Simulation summary

MgPbO2 in P4/nmm, #129, +1.6% strain applied along the [001] axis; GGA-PBEsol; computed smallest valence-to-conduction band gap at the same k-point 1.784 eV
monoclinic HfO2 in P21/c, -3% uniaxial strain along [001], other dimensions held; HSE06@PBE; computed smallest valence-to-conduction band gap at the same k-point 6.179 eV [measured: unstrained HfO2 (monoclinic, P21/c): smallest direct gap 5.61 eV (powder, 300 K, diffuse reflectance)]
w-boron nitride; GFN1-xTB (tight binding); computed smallest valence-to-conduction band gap at the same k-point 9.659 eV [measured: BN (hexagonal (layered), P63/mmc): smallest direct gap 6.42 eV (film, 300 K, photocurrent excitation spectroscopy)]
MgHgSe2 in Pm, +0.5% biaxial strain in the (001) plane; GGA-PBEsol; computed smallest valence-to-conduction band gap at the same k-point 0.433 eV
hafnium silicate in Cmmm, #65, -0.75% strain applied along the [001] axis; HSE06@PBE; computed smallest valence-to-conduction band gap at the same k-point 3.678 eV
Sc2InAlN4 in P2/m, #10; B3LYP; computed smallest valence-to-conduction band gap at the same k-point 3.157 eV
orthorhombic lanthanum scandate in Pnma, #62; HSE; computed smallest valence-to-conduction band gap at the same k-point 5.830 eV [measured: band gap 6.0 eV (onset of optical conductivity)]
Zn4Si3GeN8 in P1, #1; PBE0@PBE; computed smallest valence-to-conduction band gap at the same k-point 5.372 eV